Benchmark for Ce15B8N25 (R-3c)

Lattice constant a. Measurements give 14.5 Å (diffraction). Calculations give 14.14 Å with GGA-PBE, 14.01 Å with PBE+D3, 14.04 Å with HSE06+D3, 14.2 Å with HSE, 14.23 Å with revPBE, 14.1 Å with HSEsol, 14.16 Å with r2SCAN+D3, 13.95 Å with GGA-PBEsol, 13.86 Å with DFT-LDA, 14.18 Å with r2SCAN+D4, 14.32 Å with PBE0, 13.98 Å with revPBE+D3, 14.23 Å with r²SCAN and 14.53 Å with B3LYP.

Lattice constant c. In the lab it is 21.155 Å (diffraction). Calculations give 20.91 Å with r2SCANh, 20.97 Å with HSE, 21.22 Å with BLYP, 20.89 Å with GGA-PBE, 21.03 Å with B3LYP, 20.91 Å with r²SCAN, 20.79 Å with PBE0, 20.52 Å with DFT-LDA, 20.65 Å with GGA-PBEsol, 20.84 Å with r2SCAN+D3, 20.87 Å with r2SCAN+rVV10, 21 Å with revPBE, 20.68 Å with revPBE+D3 and 20.85 Å with r2SCAN+D4.

Volume. Measurements give 13.38 Å³/atom (diffraction). Calculations give 12.23 Å³/atom with PBE+D3, 12.82 Å³/atom with PBE0, 11.85 Å³/atom with DFT-LDA, 12.9 Å³/atom with RPBE, 13.35 Å³/atom with B3LYP, 12.61 Å³/atom with r2SCAN+D4, 12.72 Å³/atom with HSE, 13.32 Å³/atom with BLYP, 12.57 Å³/atom with r2SCAN+D3, 12.54 Å³/atom with r2SCAN+rVV10, 12.31 Å³/atom with HSE06+D3, 12.73 Å³/atom with r²SCAN, 12.09 Å³/atom with GGA-PBEsol and 12.56 Å³/atom with GGA-PBE.